Task: estimate the GW (G0W0@r2SCAN) result for Sn3PbO8 (Pm).
Answer: computed electronic band gap 1.49 eV

Measurements on Zr0.5Ti0.5O2 (alloy, Pbcn) find a band gap of 3.65 eV (diffuse reflectance at room temperature).
Task: estimate the HSE06 result for orthorhombic ordered Zr0.5Ti0.5O2 (Pmma, No. 51).
Answer: computed electronic band gap 3.42 eV

Task: estimate the HSE06 result for a (11-20) slab of hexagonal Ti4RuAlN2 (P-6m2, No. 187) (film thickness 5.9 Å).
Answer: computed electronic band gap 0.00 eV

Q: What does HSE06 give for a (0 1 0) slab of monoclinic Pb5SnS6 (C2/m, No. 12) (film thickness 12.5 Å)?
A: The computed electronic band gap is 1.47 eV.

Task: estimate the LDA result for a (1 1 0) slab of tetragonal ordered Sr1.5Ca0.5Zn (P4mm, No. 99) (film thickness 10.9 Å).
Answer: computed electronic band gap 0.00 eV

Task: estimate the SOGGA11 result for orthorhombic TiFeH (Pmma, No. 51).
Answer: computed electronic band gap 0.00 eV

Task: estimate the GGA-PBEsol result for a (110)-oriented film of InP (indium phosphide) (approximately 10 Å thick, with Sb on the outermost P sites).
Answer: computed electronic band gap 0.27 eV

Q: What does HSE12s give for a (0 0 1) slab of orthorhombic BaCuGa2 (Cmcm, No. 63) (film thickness 10.6 Å)?
A: The computed electronic band gap is 0.00 eV.

Task: estimate the r2SCAN+rVV10 result for Ca3RhGa3Ge2 (P-62m).
Answer: computed electronic band gap 0.00 eV

Q: What does HSE06 give for orthorhombic ZrRh8Sb2 (Immm, No. 71)?
A: The computed electronic band gap is 0.00 eV.

Task: estimate the HSE06 result for GaNbO4 (P2/c).
Answer: computed electronic band gap 4.75 eV

Task: estimate the HSE06 result for a (0 1 0) slab of orthorhombic Ta5Mo (Cmmm, No. 65) (film thickness 6.9 Å).
Answer: computed electronic band gap 0.00 eV

In the lab, bulk NbRh (L1_0, P4/mmm) shows a band gap of 0 eV (a metal, no gap).
Q: What does HSE12s+SOC give for a (1 0 1) slab of tetragonal NbRh (P4/mmm, No. 123) (film thickness 9.1 Å)?
A: The computed electronic band gap is 0.00 eV.

Task: estimate the r2SCAN+SOC result for a (11-20) slab of rhombohedral BaCoF6 (R-3m, No. 166) (film thickness 3.6 Å).
Answer: computed electronic band gap 0.80 eV

Q: What does HSE06 give for a (1 0 0) slab of tetragonal NbRhPtCu (I-4m2, No. 119) (film thickness 5.9 Å)?
A: The computed electronic band gap is 0.00 eV.

Task: estimate the HSE06 result for CaF2-type uranium dinitride.
Answer: computed electronic band gap 1.48 eV